Computed values

ZrHf2Ru3 (P4/mmm) | PBEsol | minimum optical phonon frequency ω_min at the Γ point (imaginary modes negative) 75.29 cm⁻¹ | ab-plane electron-phonon resistivity at 300 K 5.876 micro-ohm cm | c-axis resistivity due to electron-phonon scattering at 300 K 6.507 micro-ohm cm | electron-phonon coupling parameter 0.141 | 300 K electron mean free path 39.78 nm
Zr2MoPt (Fm-3m) | TM | D(E) averaged from about 0.2 eV below to about 0.2 eV above EF 0.415 states/eV per atom | ⟨vF⟩ 4.375 10⁵ m/s
TaNb (Fd-3m) | BEEF-vdW | D(E) averaged from about 0.2 eV below to about 0.2 eV above EF 1.452 states/eV per atom | ⟨vF⟩ 5.250 10⁵ m/s | GH 52.07 GPa | E_Hill 142.7 GPa | elastic stiffness coefficient c11 258.8 GPa | elastic stiffness coefficient c12 144.8 GPa
YMg₂As₂ (P-3m1) | PBEsol+SOC | D(E) averaged from about 0.2 eV below to about 0.2 eV above EF 0.339 states/eV per atom
AgPtTi (I4mm) | PET-OMat-S (machine-learned potential) | compression modulus 140 GPa
CdSiPBi (I2₁2₁2₁) | PBEsol | minimum optical phonon frequency ω_min at the Γ point (imaginary modes negative) 29.67 cm⁻¹
wurtzite ZnTe (P63mc) | DD-r²SCANH | calculated Eg 2.6 eV; vs experiment: ZnTe (P63mc): band gap 2.3 eV (nanostructure, micro-photoluminescence of single nanowires at room temperature)
GaYF₆ (Fm-3m) | MS-B86bl | calculated Eg 7.2 eV
SrPdNiZn (R3m) | HISS+SOC | D(E) averaged from about 0.2 eV below to about 0.2 eV above EF 0.367 states/eV per atom | ⟨vF⟩ 7.013 10⁵ m/s
ScSbSeTe₂ (C2/m) | r²SCAN+D3(BJ) | volume per atom 30 Å3/atom
WTiV₂S₈ (Pmm2) | PBEsol | D(E) averaged from about 0.4 eV below to about 0.4 eV above EF 0.491 states/eV per atom | spin polarization around the Fermi energy 14.86 % | largest atomic spin magnetic moment 0.987 Bohr magnetons
Li2BaZrO4 (I-42m) | HSE06 | density 4.517 g/cm3 | mean nearest-neighbour (NN) spacing 2.084 Å | lattice parameter along the a axis 5.556 Å | lattice parameter c 7.297 Å | average distance from the Zr site to its 4 nearest neighbors 1.968 Å
barium zinc oxide (P3₁21) | BEEF-vdW | volume per atom 18 Å3/atom; vs experiment: volume 16.84 Å³/atom (diffraction)
caesium niobate (R3m) | PBEsol | minimum optical phonon frequency ω_min at the Γ point (imaginary modes negative) 154.3 cm⁻¹ | ε∞ (isotropic average) 4.972 | orientationally averaged refractive index in the long-wavelength limit 2.230 | birefringence (ne − no) -0.189
Ti2MoPd (P4/mmm) | r²SCAN | D(E) averaged from about 0.2 eV below to about 0.2 eV above EF 0.643 states/eV per atom | ⟨vF⟩ 3.559 10⁵ m/s
SrPt₂GeAl (I-4m2) | HSE03 | compression modulus 96 GPa